tetragonal Y6PbSn (P4/mmm, tetragonal) by SevenNet-l3i5 (machine-learned potential) => V/N 28.8 Å³ per atom
orthorhombic SrSnO3 (Imma, orthorhombic) by rev-vdW-DF2 => V/N 13.9 Å³ per atom [observed: SrSnO3 (Pnma): volume = 13.13 Å³/atom (diffraction)]
monoclinic Mg2CdSn5O8 (Pm, monoclinic) by r²SCAN+D3(BJ) => V/N 16.9 Å³ per atom
CuAlCr4S8 (F-43m), -1% biaxial strain in the (111) plane by DFT-PBE => V/N 17.4 Å³ per atom
B2 ScCu (Pm-3m) by DFT-PBE => V/N 17.4 Å³ per atom [observed: volume = 17.26 Å³/atom (diffraction)]
tetragonal Ru8CuAl7 (I4/mmm, tetragonal) by DFT-PBEsol => V/N 13.1 Å³ per atom
tetragonal BaTiO3 (P4mm), at 4 GPa by PET-OMAD-S (machine-learned potential) => V/N 12.4 Å³ per atom [observed: BaTiO3 (P4mm) at ambient pressure: volume = 12.86 Å³/atom (diffraction)]
YSi2 (P6/mmm), +1% biaxial strain in the (0001) plane by DFT (LDA) => V/N 18.3 Å³ per atom [observed: unstrained YSi2 (P6/mmm): volume = 17.53 Å³/atom (diffraction)]
SiC (P63/mmc), +2% uniaxial strain along [11-20] by DFT (LDA) => V/N 8.4 Å³ per atom [observed: unstrained SiC (R3m): volume = 10.33 Å³/atom (diffraction)]
tetragonal CdIn2SiO6 (P4/mmm, tetragonal) by DFT (LDA) => V/N 11.4 Å³ per atom
hexagonal WMoSe4 (P-6m2, hexagonal), -0.8% biaxial strain in the (0001) plane by rev-vdW-DF2 => V/N 20.3 Å³ per atom
tetragonal LaOCl (P4/nmm), +4.5% biaxial strain in the (100) plane by DFT-PBE => V/N 21.1 Å³ per atom [observed: unstrained LaOCl (P4/nmm): volume = 19.47 Å³/atom (293 K, diffraction)]
rock salt NaI, +0.5% biaxial strain in the (111) plane by AM05 => V/N 34.4 Å³ per atom [observed: unstrained NaI (Fm-3m): volume = 33.90 Å³/atom (diffraction)]
CuH (P63mc) by DFT-PBE => V/N 8.2 Å³ per atom [observed: volume = 8.36 Å³/atom (diffraction)]
cubic Li3Cd (Fm-3m, cubic), +1.5% uniaxial strain along [111] by SCAN => V/N 18.2 Å³ per atom
defect chalcopyrite CdGa2Te4, +2.4% biaxial strain in the (001) plane by r²SCAN+D3(BJ) => V/N 32.6 Å³ per atom [observed: unstrained CdGa2Te4 (I-4): volume = 31.32 Å³/atom (diffraction)]
trigonal Ga3NPAs (P3m1, trigonal) by SevenNet-l3i5 (machine-learned potential) => V/N 18.6 Å³ per atom
hexagonal TiMoN2 (P-6, hexagonal) by DFT-PBE => V/N 10.6 Å³ per atom
trigonal Hf2VSnSe8 (P-3m1, trigonal) by PBE+D3(BJ) => V/N 23.3 Å³ per atom
hexagonal Mg2Pt (P6222, hexagonal), +1% biaxial strain in the (10-10) plane by DFT-PBEsol => V/N 18.9 Å³ per atom
tetragonal Cd2SSe (P-4m2, tetragonal), -3% biaxial strain in the (001) plane by DFT-PBEsol => V/N 26.0 Å³ per atom
monoclinic Hf6C5 (C2/m, monoclinic) by DFT (LDA) => V/N 13.1 Å³ per atom
orthorhombic Ba3ZrTi2O9 (Pmm2, orthorhombic), -1% uniaxial strain along [001] by DFT-PBEsol => V/N 13.3 Å³ per atom
TiNbN2 (P-6m2) by optB88-vdW => V/N 10.5 Å³ per atom